Computed values

Q: What does PBEsol give for the Σ19 (331)[1-10] symmetric tilt grain boundary in rock-salt ZrN (remark: not checked against measurements)?
A: The grain boundary energy is 2.416 J m⁻².

Q: What does r2SCAN+rVV10//rev-vdW-DF2 give for the reaction MoI4* + SiCl3* → MoI3* + SiCl3I* on Si-terminated tetragonal MoSi2(112) (remark: this method puts whole depositions too far uphill)?
A: The reaction energy for separately adsorbed reactants and products is -0.25 eV.

Task: estimate the r2SCAN+rVV10 result for a parallel bilayer of HfSe2 midway between AbC AbC and AbC BcA stacking (sites lettered from the bottom, anions in capitals) (remark: not checked against measurements).
Answer: ΔE_stack vs. AbC AbC 26.10 meV per unit cell and vertical distance between the nearest atomic planes of adjacent layers 3.286 Å

Task: estimate the r2SCAN+rVV10 result for hydroxylated rutile SnO2(110), with 4.7 terminal OH and 4.7 bridging OH per nm², after adsorbing 0.8 HF per nm² (1.29 nm² slab cell) (remark: sensitive to the slab's thickness).
Answer: initial-state mean Bader charge of the surface oxygen atoms that go on to bond 1 added H -1.24 e and avg. Bader partial charge, surface O carrying 1 added H, after modification -1.20 e

Q: What does PBEsol give for Sigma-3 (112)[11̄0] symmetric tilt grain boundary in face-centred cubic Cu (remark: not checked against measurements)?
A: The work of separation into two free surfaces is 3.10 J m⁻².

Task: estimate the scalar-relativistic ωB97M-V result for an isolated pair of neutral Ca and Cd atoms (lowest electronic state found, classical scattering by the repulsive part of the potential, by centre-of-mass energy) (remark: not checked against measurements).
Answer: cross section for momentum transfer at an energy of 100 eV 4.35 Å², cross section for momentum transfer at an energy of 300 eV 2.58 Å², cross section for momentum transfer at an energy of 1000 eV 1.38 Å² and cross section for momentum transfer at an energy of 3000 eV 0.692 Å²

Q: What does optB88-vdW//rev-vdW-DF2 give for the reaction cyclo[C(CH3)CH2CH2CHCH]* → MeCpH* + H* on Sc/Si-terminated ScSi(010) (axes c < a < b) (MeCpH: 1-methylcyclopentadiene) (remark: not checked against measurements; the program warned about an electronic state)?
A: The reaction energy for separately adsorbed reactants and products is 0.04 eV.

Task: estimate the PW6B95-D3(BJ)//ωB97X-D3(BJ) result for the gas-phase reaction Ru(tmm)(CO)2 + HOSiH2OSiH2OH → RuH(OSiH2OSiH2OH)(tmm)(CO)2 (second reactant: a molecular model of a pair of neighbouring silanols; surface modeled: silica; tmm: trimethylenemethane) (remark: not checked against measurements; the saddle lies below the product; a proton relay through the neighboring OH wasn't searched, and can be far lower).
Answer: activation enthalpy at 298 K relative to the separated reactants on the singlet surface 73.2 kJ mol⁻¹

Q: What does r2SCAN give for interstitial H next to interstitial O in β-Si3N4 (space group P63/m) (net spin 1 μB at charge 0 and 0 μB at charge -1, in a metastable form at charge 0) (remark: one charge is never the lowest (negative U); from an extrapolated curve; such barriers missed their lab check, and real ones can be far lower)?
A: The non-radiative electron-capture barrier by Marcus theory, starting from charge state 0 is 2.23 eV, the classical hole capture barrier at charge -1 from the configuration coordinate diagram is 0.06 eV and the hole capture barrier from Marcus theory (initial charge state -1) is 0.07 eV.

Task: estimate the one-shot HSE06 on r2SCAN+rVV10 orbitals and geometries result for a free-standing (110) film of 8 cation layers cut from monoclinic (P21/c) ZrO2 (with 3 NH3 taken up on each face per 39 Å² cell) (remark: not checked against measurements).
Answer: surface energy per unit area (mean of both faces, relative to the crystal and free NH3 at 0 K) 0.34 J m⁻², formation energy relative to monoclinic P21/c bulk and gas-phase NH₃ at 0 K 102.6 meV per cation and energy of adsorption on the initially bare film, per NH₃ (negative when energetically favoured) -0.827 eV

Q: What does r2SCAN on r2SCAN+rVV10 geometries give for a surface Ga atom (bonded to 3 O, and to N of the adsorbate; 1.1 Å below the adsorbate-free surface's top heavy atom) beside reacted SiH3(NiPr2) (split into C6H16NSi (on Ga and O) and H (on Zn)) on clean amorphous InGaZnO₄ surface (adsorbate coverage of 0.86 per nm²) (remark: one small patch, and a learned potential made the glass; other products may be lower)?
A: The Ga Bader charge (ground state) is 1.84 e and the Bader charge on core-ionised Ga, counting the hole's positive charge is 2.18 e.

Task: estimate the optB86b-vdW on r2SCAN geometries result for Ru diffusion by exchange with a vacancy in cobalt disilicide (space group Fm3̄m) (Co-site species + V_Co pair, chemical-potential range cut off by elemental precipitation or spontaneous vacancies, stability against other compounds not imposed) (remark: the same calculation in r2SCAN missed its lab check; an upper bound; diffusion in real samples may be far faster).
Answer: activation energy of diffusion with equilibrium vacancies, Co-rich 4.13 eV and activation energy of diffusion with equilibrium vacancies, Si-rich 2.79 eV

Task: estimate the LAK on r2SCAN geometries result for an O atom (bonded to 3 In; 3.32 Å from the defect) at interstitial H (charge +1; as a hydroxyl; nearest metals In at 2.3 Å, Zn at 2.5 Å, In at 2.6 Å, In at 2.6 Å and In at 2.9 Å) in a-InZnO (In:Zn = 1:1) (remark: such values missed their lab check; a learned potential made the glass).
Answer: ¹⁷O QCC (C_Q) 4.44 MHz

Task: estimate the PBE0-D3(BJ)/SMD//B3LYP-D4 with 12 explicit outer waters result for [HfF(OH)(H₂O)₅]2+ = [HfF(OH)₂(H₂O)₄]+ + H+ (aqueous) (remark: the same calculation in ωB97M-V/SMD missed its lab check; the method's mean absolute error on like measurements is 2.2 log units).
Answer: pKa value at 25 °C 3.4

Q: What does CCSD(T)//ωB97X-D3(BJ) give for the polar dissociation of an isolated SiOF(OH) molecule to SiF(OH)⁺ and O⁻ by electron impact (remark: not checked against measurements)?
A: The reaction threshold energy from thermochemistry at 0 K is 13.99 eV.

Q: What does HISS give for a hole-induced peroxide defect (self-trapped holes, net charge +2) in amorphous In-Ga-Zn oxide of atomic ratio In:Ga:Zn = 2:1:3 (within a few Å of a VBM O site, initial bond lengths: O–Zn 1.93 Å, O–In 2.04 and 2.07 Å) (remark: a learned potential made the glass; not checked against measurements, and a related check on crystals missed; a single hole may be bound too weakly; one site in one model)?
A: The effective Hubbard correlation energy U of the defect is -0.49 eV.

Task: estimate the optB88-vdW//rev-vdW-DF2 result for the surface step AlH₃Cl* + RhCl₂* → AlH₂Cl* + RhHCl₂* on the Al/Rh-terminated (110) face of RhAl (remark: this method puts whole depositions too far uphill).
Answer: reaction energy for separately adsorbed reactants and products -0.07 eV

Task: estimate the HSE06-D3(BJ)//r2SCAN+rVV10 with a ωB97M-V cluster correction result for the etch step (*Ge)(*GeH)2GeH + HF(g) → (*Ge)(*GeH)2GeF + H2(g) (HF replacing H) on (110) surface of germanium with every outermost atom terminated by a single hydrogen atom (A_cell = 1.36 nm²) (remark: r2SCAN+rVV10 missed its lab check on barriers).
Answer: activation energy E_a with respect to the adsorbed reactant state 1.62 eV, saddle-point energy relative to the separated-reactant asymptote 1.51 eV and reverse barrier height measured from the adsorbed product state 1.89 eV

Q: What does r2SCAN give for the point defect Fᵢ in IrAl (space group Pm3̄m) (lowest-energy site, F coordinated by 2 Al and 2 Ir) (remark: the real crystal is probably full of vacancies, unlike this ideal one)?
A: The Bader charge on F is -0.96 e and the Bader atomic volume of fluorine is 8.1 Å3.

Q: What does r2SCAN give for an O vacancy in a stack of amorphous HfO2 and amorphous SiO2 between TiN(001) electrodes with 1.7 more O per nm² (6.5 Å from the electrode's outer plane at interface 1 (with the amorphous HfO2), in the amorphous HfO2, at a site bonded to 3 Hf, 8.6×10¹³ per cm²) (remark: one site in one model)?
A: The q at E_F of the electrode is 0.00 e, the number of electrons donated to the metal gate by the defect, Bader partitioning is 0.00 and the nearest Hf-Hf distance spanning the vacancy is 3.22 Å.

In experiments on SrPd2As2 (I4/mmm), a = 4.376, c = 10.167 Å (ThCr2Si2-type, collapsed tetragonal, powder XRD).
Q: What does r2SCAN give for SrPd₂As₂ (space group I4/mmm)?
A: The a-axis lattice constant is 4.391 Å and the lattice constant c is 10.313 Å.

Task: estimate the r2SCAN result for an O atom (bonded to 1 In, 1 Ga and 1 Zn; to 2 In, 1 Ga and 1 Zn without the defect; 1.43 Å from the defect) at interstitial H (charge -1; as a hydroxyl; nearest metals Ga at 2.4 Å, Ga at 2.4 Å, In at 2.6 Å, In at 2.6 Å and Ga at 3.0 Å) in amorphous In-Ga-Zn oxide (In:Ga:Zn = 1:3:2) (remark: not checked against measurements; a learned potential made the glass; it may ionize in a larger cell; metals trap two of the electrons, and in HSE06 such forms are almost never as stable as charge +1; without the cell's charged background, about 0.2 eV higher per unit of positive charge; with the core hole its sign may differ).
Answer: O 1s binding energy shift in the initial-state approximation, relative to the O mean in the pristine film 0.30 eV and O 1s binding energy shift in the initial-state approximation, relative to the same atom without the defect -0.08 eV

Q: What does RPBE+D4 give for Rh(111) under a methylated silica monolayer that faces it with 4 metal-bound oxygens per Si8O12 cell (low-k model surface) (remark: not checked against measurements; an idealized interface)?
A: The energy gained as the hydroxylated monolayer bonds to the metal and releases H2 (positive if favorable) is 0.442 J/m².

Q: What does HSE06-D3(BJ) on r2SCAN+rVV10 geometries give for an antiparallel bilayer of CdI2-type ZnCl2 on H-MoTe2 in AbA BaC stacking (stacking written from the bottom layer up, anion sites capitalized, lattice mismatch fully accommodated by strain) (remark: not checked against measurements)?
A: The electrostatic potential jump from the vacuum below to the vacuum above is 120.4 mV.

Task: estimate the r2SCAN+rVV10 result for the band of the Si-H stretch of SiH bonded to three Si (4 modes per cell) at the reacting site after the step Si-H* + MoCl5 → Si-MoCl4* + HCl on Si(100)-(2×1), with one H on each dimer atom (1.2 nm² cell) (remark: the product may have lower forms).
Answer: lower end of the band's harmonic frequency range 2178 cm^-1 and harmonic frequency ω of the band's highest-frequency mode 2183 cm^-1

Q: What does CCSD(T)//PBE0-D3(BJ) give for the gas-phase reaction SnMe3(OtBu) → SnMe2(OtBu) + Me?
A: The bond dissociation enthalpy, ΔH_298 is 289.4 kJ mol⁻¹.

Q: What does HSE06 give for the B(Mg)–Hᵢ center in magnesia (lowest formation energy configuration for each q) (remark: not checked against measurements)?
A: The relaxation volume at charge +2, Fermi level at the top of the valence band is 7.1 Å3, the V_rel (q = +2, E_F = CBM) is 27.7 Å3, the biaxial strain coefficient of the defect formation energy ((001) plane, tensile positive), lowest value over all orientations, charge state +2, Fermi energy at the valence-band edge is -124 meV/%, the (dE_f/dε_∥)_max over orientations, (001) biaxial strain, tension positive, q = +2, E_F = E_VBM is -89 meV/%, the dE_f/dε for uniaxial stress ∥ [110] (ε > 0 in tension, q = +2, E_F = E_VBM, min. over orientations) is -83 meV/% and the maximum strain derivative of the defect formation energy over orientations, uniaxial tension along [110], charge state +2, Fermi level at the VBM is -1 meV/%.

Q: What does RPBE on rescaled r2SCAN geometries give for a free-standing 0.96 nm diameter [100] nanowire of TiN (space group Fm-3m) (32 atoms per repeat, as Ti16N16) (remark: its moments gain little, and may vanish with more k-points)?
A: The Fermi-level DOS per atom is 0.523 states/(eV atom).

Q: What does HSE06 (partly with r2SCAN force constants) + T-matrix and Boltzmann transport give for the point defect Al(In) in bixbyite indium sesquioxide (S₆ site of the In sublattice, net charge +2, ignoring scattering by free electrons and holes) (remark: the same calculation in r2SCAN missed its lab check on dopants that give free carriers; the defect's scattering is probably a little low; rough, as an atom is too loosely held to be harmonic)?
A: The defect density required to reduce the lattice thermal conductivity by 10% at 300 K is 7.4e+18 cm⁻³ and the defect density required to reduce the lattice thermal conductivity by 50% at 300 K is 1.6e+20 cm⁻³.

Q: What does G0W0@r2SCAN + r2SCAN relaxation energies give for the point defect C(Be) in wurtzite beryllia (space group P6₃mc) (remark: the host's gap may be too narrow; not converged with the cell's size; not checked against measurements)?
A: The ε(+2/0) − E_v is 5.93 eV and the ε(0/-2) − E_v is 7.01 eV.

Task: estimate the scalar-relativistic r2SCAN result for an isolated pair of neutral Ge and Lu atoms (lowest electronic state found, relative to the separate atoms) (remark: not checked against measurements).
Answer: interaction energy at a separation of 2.4 Å -2.257 eV

Task: estimate the transition-state theory with Eckart tunneling on ωB97M-V//ωB97X-D3(BJ) result for the gas-phase protolysis Mo(CH2CHCH2)Cp(CO)2 + HCl → Mo(CH2CHCH2)Cl(CO)2 + CpH (remark: this method missed its lab check on rates).
Answer: log10 of the bimolecular rate constant in cm³/(molecule·s) at 100 °C (high-pressure limit) -31.9, log10 of the bimolecular rate constant in cm³/(molecule·s) at 200 °C (high-pressure limit) -27.9, log10 of the bimolecular rate constant in cm³/(molecule·s) at 300 °C (high-pressure limit) -25.3 and log10 of the bimolecular rate constant in cm³/(molecule·s) at 400 °C (high-pressure limit) -23.5